First-principles data

Calculations on an isolated sheet of MoAsF (R3m) (2-layer) with DFT (PBE) (remark: doubtful) yield an electron affinity of 4.98 eV.

With r2SCAN+D3(BJ), we obtain for the (110) surface of zinc-blende ZnS (F-43m) (15.2 Å film) an electron affinity of 3.38 eV. In the lab, it shows an electron affinity of 3.8 eV ((110) face, photoemission ionisation energy minus band gap).

Calculations on TiSnS4 (110) (Imma) (thickness t = 10.2 Å) with DFT-LDA yield an electron affinity of 5.45 eV.

Calculations on wurtzite gallium antimonide (10-10) (P63mc) (thickness t = 11.4 Å) with DFT (PBE) yield an electron affinity of 4.08 eV. Measurements on GaSb (F-43m) find an electron affinity of 4.06 eV (approximate value).

Calculations on an isolated sheet of GeBiSbTe4 (R3m) (1 ML) with DFT-LDA (remark: doubtful) yield an electron affinity of 4.98 eV.

With PBE+D3(BJ), we obtain for an isolated sheet of molybdenum sulfide selenide (C2/m) (2-layer) an electron affinity of 4.10 eV.

Calculations on HZO (100) (P21) (thickness t = 10.1 Å) with HSE06@PBE yield an electron affinity of 3.06 eV.

With r2SCAN meta-GGA, we obtain for an isolated sheet of Ga2SeS (remark: doubtful) an electron affinity of 3.49 eV.

Calculations on TiGe2O6 (001) (C2) (thickness t = 17.6 Å) with DFT (PBEsol) yield an electron affinity of 4.27 eV.

With LAK, we obtain for beta-tin(IV) nitride (0001) (thickness t = 3.5 Å) an electron affinity of 4.87 eV.

Calculations on In3Al2GaP3As3 (010) (Cm) (thickness t = 12.3 Å) with PBE0@PBE yield an electron affinity of 3.53 eV.

With HSE06 hybrid DFT, we obtain for a sheet of Cd2SbPS6 (remark: doubtful) an electron affinity of 4.14 eV.